Calculated properties

In the lab, Sb2SeTe2 (rhombohedral tetradymite-type, R-3m) at ambient pressure shows a highest zone-centre phonon of 168 cm⁻¹ (300 K, polarised micro-Raman).
Task: estimate the rVV10 result for tetradymite-type Sb2SeTe2 (R-3m) (at 2 GPa) (remark: without LO-TO splitting).
Answer: highest phonon wavenumber at q = 0 (without LO–TO splitting) 173 1/cm

Task: estimate the PBEsol result for intermetallic Al2ScSn (P4/mmm) (remark: without LO-TO splitting).
Answer: highest phonon wavenumber at q = 0 (without LO–TO splitting) 287 1/cm

Q: What does r2SCAN give for Al3 B1 P1 Sb3 (R3m) (remark: without LO-TO splitting)?
A: The highest phonon wavenumber at q = 0 (without LO–TO splitting) is 591 1/cm.

Task: estimate the PBEsol result for ordered Mg0.25Zn0.75S0.5Te0.5 (C2) (-1.6% uniaxial strain along [100]) (remark: without LO-TO splitting).
Answer: highest phonon wavenumber at q = 0 (without LO–TO splitting) 351 1/cm

Q: What does r2SCAN give for Li2Te (P63/mmc) (remark: without LO-TO splitting)?
A: The highest phonon wavenumber at q = 0 (without LO–TO splitting) is 486 1/cm.

Q: What does r2SCAN give for Cd2OS (Pnma) (remark: without LO-TO splitting)?
A: The highest phonon wavenumber at q = 0 (without LO–TO splitting) is 519 1/cm.

Q: What does rVV10 give for HfPt2S6 (hafnium platinum sulfide) (R-3) (remark: without LO-TO splitting)?
A: The highest phonon wavenumber at q = 0 (without LO–TO splitting) is 325 1/cm.

Q: What does PBEsol give for LaTiC (lanthanum titanium carbide) (Pmmn) (remark: without LO-TO splitting)?
A: The highest phonon wavenumber at q = 0 (without LO–TO splitting) is 576 1/cm.

Task: estimate the r2SCAN result for ordered Ga0.2Al0.8P (R3m) (remark: without LO-TO splitting).
Answer: highest phonon wavenumber at q = 0 (without LO–TO splitting) 481 1/cm

Q: What does r2SCAN give for BaCoNiAs2 (barium cobalt nickel arsenide) (I-4m2) (remark: without LO-TO splitting)?
A: The highest phonon wavenumber at q = 0 (without LO–TO splitting) is 249 1/cm.

Q: What does r2SCAN give for Li2GaRhO4 (lithium gallium rhodium oxide) (P2/m) (on the lattice of Li2InRhO4) (remark: without LO-TO splitting)?
A: The highest phonon wavenumber at q = 0 (without LO–TO splitting) is 521 1/cm.

Q: What does LDA+U give for Rb3CuI2 (rubidium copper iodide) (Immm) (+1% biaxial strain in the (001) plane) (remark: without LO-TO splitting)?
A: The highest phonon wavenumber at q = 0 (without LO–TO splitting) is 89 1/cm.

Task: estimate the r2SCAN result for ordered AlP0.8As0.2 (I-4m2) (remark: without LO-TO splitting).
Answer: highest phonon wavenumber at q = 0 (without LO–TO splitting) 479 1/cm

Task: estimate the PBEsol result for MnCoSi4 (P4/mmm) (on the lattice of MnOsSi4) (remark: without LO-TO splitting).
Answer: highest phonon wavenumber at q = 0 (without LO–TO splitting) 466 1/cm

Task: estimate the LDA result for SnMgTe2 (tin magnesium telluride) (P3m1) (remark: without LO-TO splitting).
Answer: highest phonon wavenumber at q = 0 (without LO–TO splitting) 277 1/cm

Q: What does PET-OMat-S (machine-learned potential) give for ordered NbSe0.75S0.25 (P-6m2) (at 5 GPa) (remark: without LO-TO splitting)?
A: The highest phonon wavenumber at q = 0 (without LO–TO splitting) is 341 1/cm.

Q: What does PET-MAD-S 1.6 (machine-learned potential) give for intermetallic Au3Cu5 (Cmmm) (at 3 GPa) (remark: without LO-TO splitting)?
A: The highest phonon wavenumber at q = 0 (without LO–TO splitting) is 212 1/cm.

Task: estimate the PBEsol result for LaIr2B2N (I4/mmm) (-0.8% uniaxial strain along [001]) (remark: without LO-TO splitting).
Answer: highest phonon wavenumber at q = 0 (without LO–TO splitting) 1139 1/cm

Q: What does HISS give for Ti3Ge (titanium germanide) (Pm-3m) (remark: without LO-TO splitting)?
A: The highest phonon wavenumber at q = 0 (without LO–TO splitting) is 275 1/cm.

Q: What does r2SCAN give for MgCd2Hg2Te5 (I-4m2) (remark: without LO-TO splitting)?
A: The highest phonon wavenumber at q = 0 (without LO–TO splitting) is 264 1/cm.

Q: What does HSE06 give for Al1 Ga1 S2 Se1 (Cm) (+1% biaxial strain in the (100) plane, other dimensions held) (remark: without LO-TO splitting)?
A: The highest phonon wavenumber at q = 0 (without LO–TO splitting) is 498 1/cm.

Task: estimate the GFN1-xTB (tight binding) result for ordered InAs0.8Sb0.2 (R3m) (remark: without LO-TO splitting).
Answer: highest phonon wavenumber at q = 0 (without LO–TO splitting) 232 1/cm

Task: estimate the PET-OMat-S (machine-learned potential) result for CoPtFe (Imm2) (remark: without LO-TO splitting).
Answer: highest phonon wavenumber at q = 0 (without LO–TO splitting) 243 1/cm

Q: What does PBEsol give for intermetallic IrCu5 (R32) (remark: without LO-TO splitting)?
A: The highest phonon wavenumber at q = 0 (without LO–TO splitting) is 255 1/cm.